Computed values

[DFT (PBEsol)] matlockite-type CaFCl: mass per unit volume = 3.144 g cm⁻³, mean nearest-neighbour distance = 2.531 Å, a-axis lattice constant = 3.845 Å, length of lattice vector c = 6.756 Å, ⟨d⟩ from the Ca site to its 4 NNs = 2.333 Å [measured: a = 3.89, c = 6.81 Å (rorisite)]
[DFT (PBEsol)] Ba2TiNbO6 (space group P4/mmm): mass per unit volume = 6.457 g cm⁻³, mean nearest-neighbour distance = 2.174 Å, a-axis lattice constant = 4.038 Å, length of lattice vector c = 8.065 Å, ⟨d⟩ from the Nb site to its 6 NNs = 2.018 Å
[DFT (PBEsol)] B1 PbSe: mass per unit volume = 8.358 g cm⁻³, mean nearest-neighbour distance = 3.052 Å, a-axis lattice constant = 6.104 Å, ⟨d⟩ from the Pb site to its 6 NNs = 3.052 Å [measured: density = 8.269 g/cm³ (clausthalite, X-ray), a = 6.15 Å (NaCl type)]
[PBE+D3(BJ)] Se (space group P3_121): mass per unit volume = 5.365 g cm⁻³, mean nearest-neighbour distance = 2.444 Å, a-axis lattice constant = 4.061 Å, length of lattice vector c = 5.134 Å, min. NN distance for Se = 2.444 Å [measured: density = 4810 kg/m³ (grey), a = 4.366, c = 4.954 Å (diffraction)]